Simulation summary

[PBEsol] TaCl3 (C2/m): magnetic moment = 0.0 μB per atom
[HSE06] As2O5 (P212121): calculated smallest valence-to-conduction band separation at the same k-point = 3.82 eV
[vdW-DF2] Al1 Ni2 Ta1 (Fm-3m, cubic): volume = 14 Å³/atom
[optB86b-vdW] cubic Laves phase HfZn2: magnetic moment = 0.2 μB per atom
[vdW-DF-cx] La1 O3 Rh1 (Pnma, orthorhombic): cell parameter a = 5.781 Å, unit-cell parameter b = 7.855 Å, unit-cell edge length c = 5.443 Å; vs measured: a = 5.7, b = 7.897, c = 5.524 Å (294 K, diffraction, on the paper's own axes)
[vdW-DF3-opt2] Ba3V2O8 (R-3m): volume = 16 Å³/atom; vs measured: volume = 15.70 Å³/atom (diffraction)
[r²SCANh] Cs2 O4 S1 (Pnma, orthorhombic): cell parameter a = 8.263 Å, unit-cell parameter b = 6.251 Å, unit-cell edge length c = 10.948 Å; vs measured: a = 8.218, b = 6.244, c = 10.916 Å (diffraction, on the paper's own axes)
[PBEsol, harmonic, on the crystal relaxed again in that] monoclinic K3YF6 (remark: without LO-TO splitting): ω_max(Γ) = 459 cm-1
[r²SCAN+rVV10 with independent particles and HSE06's gap, where absorption reaches 1 per μm] Hg3Se2Br2 (C2/m), on the r2SCAN+rVV10 structure (remark: by direct transitions alone, 0.48 eV above the indirect gap): calculated optical band gap energy = 2.80 eV; vs measured: band gap = 2.22 eV (direct)
[optB86b-vdW] CsBa2SnS4Cl (P21/c): volume = 31 Å³/atom; vs measured: volume = 30.44 Å³/atom (153 K, diffraction)
[vdW-DF2] B1 AgBr: second-order elastic constant C33 = 48.9 GPa, second-order elastic constant C44 = 7.6 GPa, second-order elastic constant C66 = 7.6 GPa; vs measured: C44 = 7.25 GPa (single crystal)
[optB88-vdW] NaCl-type RbI: second-order elastic constant C33 = 32.9 GPa, second-order elastic constant C44 = 2.6 GPa, second-order elastic constant C66 = 2.6 GPa; vs measured: C44 = 2.78 GPa (cubic, single crystal, 300 K)